Crystal, Space group, System, Functional, Result, experiment
B₈Pb₂Sc₃Ta₂, #187, -, r²SCAN, magnetic moment 0.00 μB per atom, -
BaCNNb, #129, -, r²SCAN, bulk modulus 113 GPa, -
Hf₃O₈Sn, #15, O vacancy, "r²SCAN, against HSE06's band edges", "E_C − E_D of the O vacancy 2.97 eV; trap depth of the deepest defect level, relative to the nearest band edge 2.85 eV", -
La2N3H3, Fddd, -, r²SCAN, ρ 4.59 g/cm^3; energy relative to competing phases 5 meV atom⁻¹; cohesion energy 4.64 eV per atom, -
Al₂CaS₄, #70, -, r²SCAN, shear modulus μ 27 GPa; Young's modulus 68 GPa, -
Ba₂Bi₂O₅, #58, "element: O, temperature: 1200, vacancies: 2", "PET-MAD corrected by r²SCAN+U, by classical dynamics", log₁₀ of the oxygen self-diffusion coefficient (or its upper limit) from molecular dynamics with a DFT-corrected interatomic potential at 1200 K with 2% of O sites vacant -6.19 cm²/s; logarithm of the oxygen ion conductivity (or its upper limit) at 1200 K with 2% vacancies on the oxygen sublattice -0.75 log₁₀ of S/cm, -
Hg₁₀PbS₈TcTe₄, #1, -, r²SCAN+rVV10, shear modulus μ 10 GPa; Young's modulus 26 GPa, -
As₆Bi₁₆GdTe₁₈Y, #1, -, r²SCAN+rVV10, calculated band gap E_g 0.44 eV, -
Ag₂Al₂S₃Te, #5, -, r²SCAN, shear modulus μ 19 GPa; Young's modulus 51 GPa, -
BHg₂₃Mg₈PS₃₁, #8, -, HSEsol, calculated band gap E_g 1.20 eV, -
As₄BaK₅Li₃MgNi₂S₄, #2, -, HSE, calculated band gap E_g 1.59 eV, -
fcc Ni, -, -, r²SCAN, volume 10.5 Å³ per atom, "volume = 10.94 Å³/atom (293 K, diffraction)"
F₁₂SrV₂, #15, no spin, r²SCAN+U+rVV10, ρ 3.53 g/cm^3, -
Be(HCO3)2, C2/c, -, r²SCAN+rVV10, volume 9.4 Å³ per atom, -
AlSi₂Ta₂, #127, -, r²SCAN, formation enthalpy -0.38 eV per atom, -
LiMg2Zn3, P63/mmc, face: (0 0 1), r²SCAN, A({0001})/A_total from the Wulff construction 4 %, -